Simulation summary

With DFT (PBE), we obtain for HfZr2TiO8 (P-42m) (-0.75% biaxial strain in the (001) plane) (remark: doubtful) an effective mass of electrons of 2.30 m_0.
In the lab, LiFePO4 (Pnma) shows a saturation moment per atom of 0.6286 μB (orthorhombic olivine, single crystal, in a saturating field, 5 K, pulsed-field magnetization). With DFT (r2SCAN), we obtain for LiFePO4 (Pnma) a net spin moment of 0.00 Bohr magnetons per atom.
Calculations on trigonal Sr3O2Se (P-3m1) (on the lattice of Sr3O2S) with DFT (PBEsol) yield a total (electronic + ionic) dielectric constant of 17.3.
With rev-vdW-DF2, we obtain for monoclinic Bi2Sb (C2/m) (+1% uniaxial strain along [001]) a calculated band-gap energy of 0.00 eV.